RbCa2Ta3O10 (space group Amm2) by r²SCAN => average volume per atom 14 Å3/atom; vs measured: RbCa2Ta3O10 (P4/mmm): volume = 13.99 Å³/atom (diffraction)
Ba2Cu2S (space group R-3m) by r²SCAN => average volume per atom 28 Å3/atom
Sc8Rh7 (space group Pm-3m) by GGA-PBE => average volume per atom 18 Å3/atom
HfMnSb2 (space group P-3m1) by r²SCAN => average volume per atom 23 Å3/atom
Ti2B2C (space group P6_3/mmc) by r²SCAN => average volume per atom 9 Å3/atom
MgFe2Br6 (space group Pnnm) by r2SCAN+U+rVV10 => average volume per atom 25 Å3/atom
BeBrCl (space group Ima2) by HSE => average volume per atom 32 Å3/atom
CsCuSO4 (space group F-43m) by r²SCAN => average volume per atom 19 Å3/atom